| crystal | symmetry | system | experiment | functional | remark | result |
|---|---|---|---|---|---|---|
| chalcopyrite BeGeN₂ | - | - | - | PBEsol on HSE06 bands + SOC | - | 300 K ab-plane hole mobility μh 127.1 cm² V⁻¹ s⁻¹; μh (∥ c, 300 K) 104.2 cm² V⁻¹ s⁻¹; mean in-plane hole mobility at room temperature (plane of strain) 127.1 cm² V⁻¹ s⁻¹; hole mobility μh normal to the plane of strain at room temperature 104.2 cm² V⁻¹ s⁻¹ |
| Cu2ZnSiSe2Te2 | Fmm2 | - | - | PET-MAD-S 1.6+D3(BJ) (machine-learned potential) | - | Debye temperature from elastic constants 256.7 K |
| BaNiSn₃ | I4mm | - | - | DFT (PBEsol) | - | intrinsic resistivity at 300 K 20 μΩ·cm |
| BaScAgTe₂Se | Cmcm | - | - | DFT (r2SCAN) | doubtful | mean high-frequency relative permittivity 8.676; direction-averaged n(0) 2.946 |
| Mg₂CdZn₂Te₅ | Imm2 | - | - | DFT (PBEsol) | - | theoretical smallest valence-to-conduction band gap at the same k-point 1.328 eV |
| ditungsten boride (W₂B) | I4/mcm | - | volume 12.26 Å³/atom (diffraction) | DFT (PBEsol) | - | average volume per atom 12 A^3/atom |
| delafossite PtCoO₂ | - | (10-10) in-plane biaxial strain of -1.5% | - | DFT (PBEsol) | - | average volume per atom 10 A^3/atom |
| L12 Pd3Sn | Pm-3m | - | volume 15.71 Å³/atom (diffraction) | vdW-DF3-opt1 | - | average volume per atom 16 A^3/atom |
| ScNiC₂ | Amm2 | - | - | SevenNet-l3i5 (machine-learned potential) | - | average volume per atom 11 A^3/atom |
| Hf₂IrCu | Fm-3m | - | - | hybrid DFT (HSE06) | - | density of electronic states g(E) within roughly 0.2 eV on either side of the Fermi level 0.414 states/eV per atom; average Fermi velocity 3.870 10⁵ m/s |
| magnesium selenate (MgSeO₄) | Cmcm | - | - | DFT (PBEsol) | - | frequency of the lowest Γ-point optical mode (negative values denote imaginary frequencies) 114.4 cm⁻¹; isotropic average of the lattice thermal conductivity tensor at room temperature 7.514 W/m·K; average lattice thermal conductivity of the isotopically pure crystal at room temperature 7.605 W/m·K |
| BaPb₃Te₄ | Cmmm | - | - | DFT (r2SCAN) | doubtful | mh* (harmonic average over directions) 0.184 m₀ |